Simulation summary

reidite (ZrSiO4) by BLYP → calculated largest energy gap near the Fermi level 4.258 eV, calculated energy separation between the highest filled and lowest empty states 4.258 eV; vs lab value: ZrSiO4 (I41/amd): band gap 7.1 eV (estimate from synchrotron-excited luminescence spectra)
monoclinic NbSeI3 (C2/c, monoclinic), arsenic substitutional on selenium, 1 of 8 replaced by r2SCAN+D3(BJ) → net magnetic moment of the simulation cell (spin only) 1 Bohr magnetons, maximum spin magnetic moment on a single atom 0.360 Bohr magnetons
monoclinic Sr3Al2Si2 (strontium aluminum silicide) (C2/m, monoclinic), germanium substitutional on aluminum, 1 of 10 replaced by r²SCAN → substitution energy E_sub -0.34 eV
trigonal Sr6Ru3O14 (strontium ruthenium oxide) (P3, trigonal), osmium substitutional on ruthenium (site 2 of 3), 1 of 6 replaced by r²SCAN (remark: not the ground state) → unit-cell edge length a 8.827 Å, lattice parameter c 5.307 Å, average distance from the dopant site to its 4 nearest neighbors 1.797 Å, volumetric strain based on volume per atom 0.770 %
monoclinic CdMg2S2Se (Cm, monoclinic) by r²SCAN → atomic volume 24.6 Å³/atom
trigonal IrSn intermetallic (P-3m1, trigonal), cadmium substitutional on iridium, 1 of 18 replaced by HSE → substitution energy E_sub 0.56 eV
IrNiSi (F-43m), (110) surface, 11.5 Å film by HSE → calculated Eg 0.00 eV
MgCuP (F-43m), (110) surface, 6.1 Å film by r²SCAN → CBM depth below vacuum 3.53 eV
tetragonal MnAu7In2Sb2 (manganese gold indium antimonide) (I4/mmm, tetragonal), neutral antisite antimony on the indium sublattice, periodic cell with 24 atoms by r²SCAN (remark: not the ground state) → DOS near EF (about ±0.4 eV) 0.381 states/eV per atom, degree of spin polarisation around EF -8.05 %, net magnetic moment of the simulation cell (spin only) 9.267 Bohr magnetons, maximum spin magnetic moment on a single atom 4.473 Bohr magnetons
tetragonal La5GeSe4 (I4/m, tetragonal), neutral native selenium interstitial, 30-atom supercell, referenced to the pure elements by GGA-PBEsol → formation energy 0.66 eV
tetragonal YTaO4 (yttrium tantalum oxide) (I41md, tetragonal), (110) slab, slab thickness = 9.8 Å by GGA-PBEsol → surface energy 0.91 J m-2
tetragonal Y4SiAs2Se (I-4m2, tetragonal) by rev-vdW-DF2 → DOS near EF (about ±0.4 eV) 0.206 states/eV per atom
TiGeO4, (100) film, about 9 Å thick (on the ordered crystal's own axes), with Sn for the outermost Ti by HSE → E_vac − E_VBM 7.57 eV
monoclinic Sr4RhPt intermetallic (C2/c, monoclinic), (001) slab, slab thickness = 11.1 Å by vdW-DF2 (remark: doubtful: it includes the strain energy of another functional's geometry) → surface energy 0.58 J m-2
Heusler TiCo2Al(110) surface (Fm-3m, cubic), slab thickness = 4.1 Å by r²SCAN (remark: doubtful) → DOS near EF (about ±0.2 eV) 0.671 states/eV per atom, degree of spin polarisation around EF -40.84 %, maximum spin magnetic moment on a single atom 1.020 Bohr magnetons
monoclinic Ge4C(110) surface (C2/m, monoclinic), slab thickness = 14.4 Å by HSE → calculated Eg 0.33 eV
trigonal ZrNb2MoS8 (zirconium niobium molybdenum sulfide) (P3m1, trigonal), tantalum substitutional on niobium (site 1 of 2), 1 of 6 replaced by HSEsol (remark: doubtful) → net magnetic moment of the simulation cell (spin only) 5.038 Bohr magnetons
tetragonal Hg3ZnTe4 (mercury zinc telluride) (I-42m, tetragonal), (100) slab, slab thickness = 9.6 Å by r²SCAN → E_vac − E_VBM 5.42 eV
orthorhombic In7AlAs8 (indium aluminum arsenide) (Pmm2, orthorhombic) by r²SCAN → unit-cell edge length a 4.281 Å, b 8.566 Å, lattice parameter c 12.09 Å
orthorhombic Rh3Ni intermetallic (Fmmm, orthorhombic) by r2SCAN+rVV10 → net magnetization 0.43 μB per atom
lonsdaleite Si, substitutional manganese dopant, 1 of 72 replaced by vdW-DF-C09 (remark: doubtful: it includes the strain energy of another functional's geometry) → substitution energy E_sub 2.43 eV
trigonal SrCaZn2Sn2 intermetallic (P3m1, trigonal) by GGA-PBEsol → DOS near EF (about ±0.4 eV) 0.168 states/eV per atom
rhombohedral Sc4RuZnGa2 intermetallic (R-3m, rhombohedral), gold substitutional on ruthenium, 1 of 4 replaced by r²SCAN → unit-cell edge length a 4.682 Å, lattice parameter c 22.91 Å, average distance from the dopant site to its 8 nearest neighbors 2.892 Å, volumetric strain based on volume per atom 1.427 %
orthorhombic BeZn4Se3Te2 (Imm2, orthorhombic), lithium substitutional on zinc (site 2 of 4), 1 of 12 replaced by r2SCAN+D3(BJ) (remark: doubtful) → net magnetic moment of the simulation cell (spin only) 0.167 Bohr magnetons, maximum spin magnetic moment on a single atom 0.029 Bohr magnetons
ZrNiInSe3 (Cmcm), neutral Zr vacancy, 36-atom cell by optB88-vdW → DOS near EF (about ±0.4 eV) 0.631 states/eV per atom
hexagonal Y3IrNi2Al3 intermetallic (P-62m, hexagonal), (10-10) slab, slab thickness = 12.1 Å by r2SCAN+rVV10 → surface energy 1.75 J m-2
orthorhombic VWGeSi3 (Amm2, orthorhombic) by GGA-PBEsol → DOS near EF (about ±0.2 eV) 0.333 states/eV per atom
tetragonal HfNi6Sb (hafnium nickel antimonide) (P4/mmm, tetragonal), neutral antimony vacancy defect, 32-atom supercell, referenced to the pure elements by AM05 (remark: doubtful: it includes the strain energy of another functional's geometry) → formation energy 2.97 eV
ZnIn2S4 (P63mc) by r²SCAN → calculated Eg 0.55 eV; vs lab value: optical gap 2.44 eV (hexagonal, powder, hydrothermal flower-like particles about 1 um across, approximate value, UV-vis diffuse reflectance)
monoclinic BeTlBr3 (beryllium thallium bromide) (C2/m, monoclinic), (001) slab, slab thickness = 21.7 Å by HISS+SOC → calculated smallest direct gap 4.771 eV
hexagonal LaPt2Al3 intermetallic (P6/mmm, hexagonal), neutral antisite platinum on the aluminum sublattice, 36-atom supercell, referenced to the pure elements by r²SCAN → formation energy -0.38 eV
rhombohedral Hf2V3Co intermetallic (R-3m, rhombohedral), neutral interstitial boron, periodic cell with 24 atoms by r²SCAN → DOS near EF (about ±0.4 eV) 0.889 states/eV per atom